DFT results

| Compound | Symmetry | System | Theory | Remark | Result | experiment |
|---|---|---|---|---|---|---|
| ZrTa2C2 | Immm, No. 71 | - | DFT-PBEsol | - | lowest optical phonon frequency at Γ (imaginary shown as negative) 156.7 cm^-1 | - |
| Ga3AsSb2 | P3m1, No. 156 | 4 GPa | HISS+SOC | - | volume 24.9 Å3/atom | - |
| Ti3WIr2 | P4/mmm | - | TM | - | DOS within ~0.2 eV of E_F 0.696 states/eV per atom | - |
| Ni2Ag3 | R-3m, No. 166 | - | DFT-PBEsol | - | Debye temperature from elastic constants 312.4 K | - |
| Ag2H6N2IBr | Pm, No. 6 | - | r2SCAN+D4 | - | lowest optical phonon frequency at Γ (imaginary shown as negative) 30.91 cm^-1; direction-averaged optical dielectric constant 3.736; static refractive index n(0) averaged over directions 1.933 | - |
| TaTe4 | P4/mcc, No. 124 | - | DFT-PBEsol | - | shear modulus (VRH average) 21.25 GPa; Young's modulus (Voigt–Reuss–Hill average) 54.10 GPa; C11 88.19 GPa; C12 20.15 GPa; C13 12.17 GPa; C33 92.46 GPa | - |
| Sn3Sb2 | P-3m1 | - | WC | - | DOS within ~0.2 eV of E_F 0.495 states/eV per atom | - |
| MgHg4Se3Te2 | R3m, No. 160 | - | DFT-HSE06 | - | enthalpy of formation -0.48 eV atom⁻¹ | - |
| SrAl2S4 | I422, No. 97 | ε_biax = +1.6% in the (110) plane, all other strains zero | DFT-HSE06 | - | lowest optical phonon frequency at Γ (imaginary shown as negative) 58.22 cm^-1 | - |
| LaScNi2Sn2 | P-3m1 | at 2 GPa | HISS | - | calculated electronic band gap 0.00 eV | - |
| AlBN2 | R3m, No. 160 | [0001] axis strained uniaxially by +0.8% | DFT (LDA) | - | strain-induced change in total energy 1.060 meV atom⁻¹; stress along the uniaxial loading direction (positive for tension) 5.278 GPa | - |
| Y3PtZn2 | P4/mmm, No. 123 | - | WC | - | volume 21.3 Å3/atom | - |
| ordered CdS0.75Te0.25 | Cm, No. 8 | - | PBEsol+D3(BJ) | - | electron effective mass 0.09 m_e | - |
| HfCo3Al2 | P4/mmm, No. 123 | - | r2SCAN+rVV10 | - | DOS within ~0.2 eV of E_F 0.481 states/eV per atom | - |
| Ag3Cd2BiO6 | C2/m, No. 12 | -1% (010) biaxial strain | HSE12 | doubtful | calculated electronic band gap 1.32 eV | - |
| ordered Mg0.5Zn0.5O | P3m1, No. 156 | +1% (0001) biaxial strain | DFT-r2SCAN | - | strain along the (0001) plane normal -1.205 % | - |
| CaCO3 | Imm2, No. 44 | - | AM05 | - | calculated electronic band gap 4.72 eV | - |
| La5C | R-3m, No. 166 | - | DFT-r2SCAN | - | enthalpy of formation -0.11 eV atom⁻¹ | - |
| Zn7Se6Te | R3m, No. 160 | - | DFT-r2SCAN | - | volume 23.5 Å3/atom | - |
| C54 TiSi2 | Fddd, No. 70 | +1.6% (100) biaxial strain | r2SCAN+rVV10 | - | volume 14.3 Å3/atom | unstrained TiSi2 (Fddd): volume 14.14 Å³/atom (diffraction) |
| Ba2GeS4 | P2_1/m, No. 11 | - | DFT-HSE06 | - | average distance from the S site to its first coordination shell 2.209 Å | - |
| NbMoSi4 | C2/m | - | DFT-PBEsol | - | lowest optical phonon frequency at Γ (imaginary shown as negative) 196.1 cm^-1 | - |
| NiO | P3m1, No. 156 | - | DFT-r2SCAN | - | net magnetization 1.00 μB per atom | - |
| PbSn5Se6 | C2/m | - | DFT-r2SCAN | - | min. Pb–1NN distance 3.058 Å; maximum distance from Pb to its first-shell neighbors 3.067 Å | - |